Within DFT (PBEsol), Hf2Ti2CrN5 [Imm2] is found to have a volume of 10 Å³ per atom.

Within PBE+D3(BJ), WTaSe4 [C2/m] (under biaxial strain of +1.5% in the (100) plane) is found to have a longest distance from W to its first shell of neighbours of 2.561 Å and a strain normal to the (100) plane of -0.468 %.

HfSnS3 [Pnma] (uniaxial strain ε = -1% along [010]) was studied in DFT (PBEsol), where its lattice constant a equals 9.160 Å, its lattice constant b equals 3.630 Å, its lattice constant c equals 13.70 Å, its density equals 5.735 g/cm³, its mean distance to the nearest neighbour equals 2.536 Å and its shortest distance from Hf to its first shell of neighbours equals 2.507 Å. Experiment gives HfSnS3 (Pnma) a = 9.139, b = 3.694, c = 13.875 Å (diffraction, on the paper's own axes). Experiment gives unstrained HfSnS3 (orthorhombic, Pnma) a density of 5.578 g/cm³ (calculated from X-ray cell).

Within DFT (PBEsol), YLaO3 [P3m1] (under biaxial strain of +2% in the (0001) plane) is found to have a volume of 15 Å³ per atom.

Within DFT (PBEsol), Al6GaP7 [R3m] (with the lattice vectors of GaAl6As7) is found to have a hole mass (harmonic mean over directions) of 0.285 m_e.

Within GFN1-xTB (tight binding), cubic diamond (C) (under biaxial strain of -2% in the (001) plane) is found to have a calculated smallest direct gap of 5.811 eV. In experiments on unstrained C (diamond, Fd-3m), the smallest direct gap is 7.3 eV (Γ25'v to Γ15c).

ZnCd2MgSe4 [Pm] was studied in r2SCAN meta-GGA, where its density equals 4.916 g/cm³ and its mean distance to the nearest neighbour equals 2.534 Å.

Within SCAN, MnCoNi6 [P4/mmm] is found to have a net moment of 1.2 μB per atom.